Simulation summary

Q: What does GGA-PBEsol give for MgRbSb (space group P4/nmm)?
A: The E$_f$ is -0.6 eV atom⁻¹.

Q: What does HSE06 give for CaIrTa (space group P4/nmm) (lattice fixed to that of CaHfIr)?
A: The DOS within ~0.2 eV of E$_F$ is 0.558 states/eV per atom.

Q: What does LDA+SOC give for MoSiV$_2$ (space group P4$_2$/mmc)?
A: The DOS within ~0.2 eV of E$_F$ is 0.721 states/eV per atom.

Task: estimate the GFN1-xTB (tight binding) result for bcc Cu.
Answer: V/N 14 Å³/atom
In experiments on Cu (Fm-3m), the volume is 11.60 Å³/atom (diffraction).

Task: estimate the HSE06 result for Au$_2$CaMgSi (space group I$\bar{4}$m2).
Answer: DOS within ~0.2 eV of E$_F$ 0.431 states/eV per atom

Task: estimate the PET-OMAD-S (machine-learned potential) result for Cu$_2$GeHgSe$_2$Te$_2$ (space group Fmm2) (+1.6% biaxial strain parallel to (010)) (remark: without LO-TO splitting).
Answer: highest optical phonon frequency at Γ 225 cm-1

Q: What does r²SCAN give for GaGeRb (space group P6$_3$/mmc)?
A: The E$_f$ is -0.3 eV atom⁻¹.

Q: What does evGW0@r2SCAN give for AgAsMgS$_4$ (space group I$\bar{4}$)?
A: The calculated E$_g$ is 3.2 eV.

Task: estimate the GGA-PBEsol result for CNNb$_2$Ta$_2$ (space group P3m1) (-1% biaxial strain parallel to (11$\bar{2}$0)).
Answer: DOS within ~0.2 eV of E$_F$ 0.370 states/eV per atom, strain-induced change in total energy 4.428 meV/atom and mean in-plane normal stress in the tension-positive convention -5.381 GPa

Task: estimate the PET-OMAD-S+D3(BJ) (machine-learned potential) result for ordered Hf$_{0.5}$Zr$_{0.5}$Se$_5$ (space group Amm2).
Answer: E$_f$ -0.7 eV atom⁻¹

Task: estimate the GGA-PBEsol result for BiHf$_2$NaO$_6$ (space group R3) (+1% uniaxial strain parallel to [11$\bar{2}$0]).
Answer: V/N 13 Å³/atom

Q: What does r²SCAN give for As$_2$Mo (space group C2/m) ([001]–[010] shear strain: +6.75%)?
A: The softest optical mode frequency at q = 0 (negative if unstable) is 120.0 cm-1.

Task: estimate the r²SCAN result for Ta2VMnCo2 (space group C2/m) (remark: doubtful).
Answer: a 8.262 Å, lattice constant b 4.942 Å, unit-cell parameter c 4.766 Å, ρ 12.09 g/cm3, average nearest-neighbor distance ⟨d$_{NN}$⟩ 2.528 Å and conventional unit-cell parameter β 124.3 degrees

Task: estimate the HSE06 result for ordered Hg$_{0.5}$Zn$_{0.5}$Se (space group I$\bar{4}$2d) (at 4.5 GPa).
Answer: V/N 24 Å³/atom

Task: estimate the r²SCAN result for AgAlZr$_2$ (space group I4/mmm) (lattice fixed to that of Zr$_2$ZnAl).
Answer: DOS within ~0.2 eV of E$_F$ 0.764 states/eV per atom, mean magnitude of the group velocity on the Fermi surface 4.253 10⁵ m/s, unscreened plasma energy averaged over polarisation directions 4.709 eV, in-plane Drude plasma frequency 5.057 eV, free-carrier plasma energy in the c direction 3.919 eV and (ρλ)_avg over directions 11.22 10⁻¹⁶ Ω m²

Task: estimate the r2SCAN+D3(BJ) result for Mo2ReSSe5 (space group Cm) (-1.6% biaxial strain in the (001) plane).
Answer: DOS within ~0.2 eV of E$_F$ 0.437 states/eV per atom, strain-induced change in total energy 5.047 meV/atom and mean in-plane normal stress in the tension-positive convention -2.627 GPa